DFT results

hybrid DFT (HSE06) predicts that Ti5GaAl4 (P4/mmm) (remark: doubtful: it includes the strain energy of another functional's geometry) has a heat of formation of -0.47 eV atom⁻¹.
WC predicts that Pb2MgSSe2 (Imm2, #44) (remark: doubtful: it includes the strain energy of another functional's geometry) has a heat of formation of -0.76 eV atom⁻¹.
DFT (r2SCAN) gives Sr3Fe2O5 (Immm, #71) (at 4 GPa) a lowest optical phonon frequency at Γ (imaginary shown as negative) of 89.47 cm^-1.
rVV10 gives MoTaS2Se2 (P-6m2, #187) a lowest optical phonon frequency at Γ (imaginary shown as negative) of 20.70 cm^-1.
vdW-DF3-opt1 gives RhPdO2 delafossite a DOS within ~0.2 eV of E_F of 0.167 states/eV per atom and an avg. Fermi velocity v_F of 5.264 10⁵ m/s.
DFT-PBEsol gives Sr2Ni2Ru2Si3Ge (C2, #5) a DOS within ~0.4 eV of E_F of 0.444 states/eV per atom, a Voigt–Reuss–Hill shear modulus of 66.20 GPa, a VRH Young's modulus of 160.8 GPa, a max. Γ phonon freq. (computed cell) of 410.4 cm^-1, an enthalpy of mixing ΔH_mix from the I-4m2 end members SrNiRuGe2 and SrNiRuSi2 of -1.586 meV per atom and a Poisson's ratio (Hill) of 0.214.
PET-OMat-S (machine-learned potential) predicts that SrO (P63/mmc) has an orientation-averaged phonon thermal conductivity at 300 K of 18.78 W m-1 K-1, a phonon thermal conductivity perpendicular to the c-axis at 300 K of 14.67 W m-1 K-1, a c-axis phonon thermal conductivity κ_ph at T = 300 K of 27.02 W m-1 K-1 and an isotropic average of the lattice thermal conductivity tensor at 300 K in the absence of isotopic disorder of 18.87 W m-1 K-1. Experiment gives SrO (Fm-3m) a thermal conductivity of 10 W/(m K) (ceramic, 298 K) and a thermal conductivity of 10 W/(m K) (300 K). Experiment gives SrO (rocksalt, Fm-3m) a thermal conductivity of 11 W/(m K) (270 K).
SevenNet-l3i5 (machine-learned potential) gives MgTaIr2 (P4/mmm, #123) a Voigt–Reuss–Hill shear modulus of 58.16 GPa, a VRH Young's modulus of 155.3 GPa, a c11 of 266.2 GPa, a c12 of 116.6 GPa, a c13 of 123.3 GPa and a c33 of 181.8 GPa.
MACE-MPA-0 (machine-learned potential) gives V4NiGa (Cmmm) a mean atomic volume of 13.4 A^3/atom.
PET-OMAD-S (machine-learned potential) predicts that AlBP2 (P-4m2, #115) (+0.5% biaxial strain in the (001) plane) has a mean atomic volume of 15.8 A^3/atom.
EAM (force field) gives TiTaNi (Fmmm) a lowest optical phonon frequency at Γ (imaginary shown as negative) of 79.96 cm^-1.
DFT-PBEsol predicts that Cs2TiF4Cl2 (C2/m) (at 3 GPa) has a mean atomic volume of 20.0 A^3/atom.
HISS predicts that CaTlSeI (R3m, #160) has a calculated min. direct gap of 3.361 eV.
DFT-PBEsol predicts that HfTiVN3 (P3m1, #156) has a DOS within ~0.2 eV of E_F of 0.493 states/eV per atom, a Voigt–Reuss–Hill shear modulus of 176.9 GPa, a VRH Young's modulus of 441.9 GPa, a c11 of 505.0 GPa, a c12 of 150.5 GPa and a c13 of 212.6 GPa.
DFT (r2SCAN) predicts that SnPbBe2SeTe3 (Pm, #6) has a heat of formation of -0.35 eV atom⁻¹.
DFT (r2SCAN) predicts that KCuAgBiCl6 (R3, #146) has a mean atomic volume of 29.3 A^3/atom.
r2SCAN+D3(BJ)-ATM predicts that BaTiP2O8 (P-3m1, #164) has a heat of formation of -2.98 eV atom⁻¹.
DFT (r2SCAN) gives Pd2Ni4ZnCd5 (I4/mmm, #139) (at 3 GPa) a relative volume change of -2.110 %.
DFT (r2SCAN) gives KScSe2 (R-3m, #166) a D_calc of 3.848 g cm⁻³, an average nearest-neighbor distance of 2.870 Å, a cell length a of 3.995 Å, a c-axis length of 22.66 Å and a mean Se-site bond distance (CN = 3) of 2.741 Å.
hybrid DFT (HSE06) gives Ag2In5Al (I4/mmm) a DOS within ~0.2 eV of E_F of 0.421 states/eV per atom.
DFT (r2SCAN) gives Sn2GeSe3 (P3m1) (+1.6% biaxial strain in the (11-20) plane) a mean atomic volume of 27.1 A^3/atom.
SevenNet-0 (machine-learned potential) predicts that Mo2PtNi (Pmm2, #25) has a heat of formation of -0.25 eV atom⁻¹.
r2SCAN+rVV10 predicts that MgScTi (P4/nmm, #129) (on the lattice of MgScZr) has a DOS within ~0.2 eV of E_F of 1.343 states/eV per atom.
r2SCAN+D3(BJ) gives Hg2Br3I (Pmm2, #25) a cell length a of 4.231 Å, a lattice constant b of 4.315 Å, a c-axis length of 11.45 Å, a D_calc of 6.098 g cm⁻³, an average nearest-neighbor distance of 2.680 Å and a mean interatomic distance between bromine and its 2 nearest neighbouring atoms of 2.658 Å.